DFT results

compound & symmetry & method & remark & volume [Å³/atom] & lab value \\
\hline
Cu$_{3}$Ag$_{3}$Co$_{2}$ & No. 12 & r2SCAN & - & 13.7 & - \\
Cu3Au-type Ir$_{3}$Sc & - & PET-OMat-S (machine-learned potential) & - & 15.4 & - \\
LaPS & No. 62 & PBEsol & - & 22.2 & - \\
TaHfSi & No. 127 & r2SCAN & - & 17.1 & - \\
Nb$_{2}$O$_{5}$ & No. 2 & r2SCAN & - & 14.0 & Nb2O5 (C2/c): volume = 11.91 Å³/atom (diffraction) \\
MoTa$_{2}$N$_{3}$ & No. 26 & PET-MAD-S 1.6 (machine-learned potential) & - & 11.2 & - \\
L12 Ni3Ge & Pm-3m & PET-OMat-S (machine-learned potential) & - & 11.4 & - \\
CoHf$_{2}$Sb & No. 11 & PET-OMat-S (machine-learned potential) & - & 19.5 & - \\
WV$_{2}$Si$_{2}$ & No. 127 & PBEsol & - & 13.2 & - \\
NbP & No. 11 & PBEsol & - & 14.9 & - \\
PbIn$_{5}$Cu$_{4}$Ti$_{6}$ & No. 38 & PET-OMat-S (machine-learned potential) & - & 17.8 & - \\
MgZrSe2 & P63/mmc & SevenNet-l3i5+D3(BJ) (machine-learned potential) & - & 20.1 & - \\
Ba$_{3}$P$_{2}$O$_{2}$Se$_{6}$ & No. 164 & PBEsol & - & 26.7 & - \\
PdScLiGe & No. 216 & PET-OMat-S (machine-learned potential) & - & 15.6 & - \\
PbYbLi & No. 187 & MACE-MPA-0 (machine-learned potential) & - & 26.3 & volume = 25.42 Å³/atom (293 K, diffraction) \\
Mn$_{2}$YbGe$_{2}$ & No. 139 & PBEsol & - & 16.1 & volume = 17.89 Å³/atom (diffraction) \\
AgCuB$_{2}$S$_{4}$ & No. 82 & MACE-MPA-0 (machine-learned potential) & - & 15.3 & - \\
WYN$_{3}$ & No. 12 & r2SCAN+SOC & - & 14.4 & - \\
Ti$_{4}$H$_{7}$F & No. 215 & SevenNet-0 (machine-learned potential) & - & 7.4 & - \\
FeV$_{3}$Nb$_{2}$ & No. 194 & r2SCAN & - & 14.5 & - \\
Hf$_{4}$Te$_{5}$S$_{3}$ & No. 8 & r2SCAN+D3(BJ) & - & 28.2 & - \\
SrBaO$_{2}$ & No. 65 & r2SCAN & doubtful: two programs disagree under PBEsol & 25.0 & - \\
PtPdNb$_{3}$Ta$_{3}$ & No. 146 & MACE-MPA-0 (machine-learned potential) & - & 17.3 & - \\
PbPo & Fm-3m & PBEsol & - & 35.5 & volume = 35.77 Å³/atom (diffraction) \\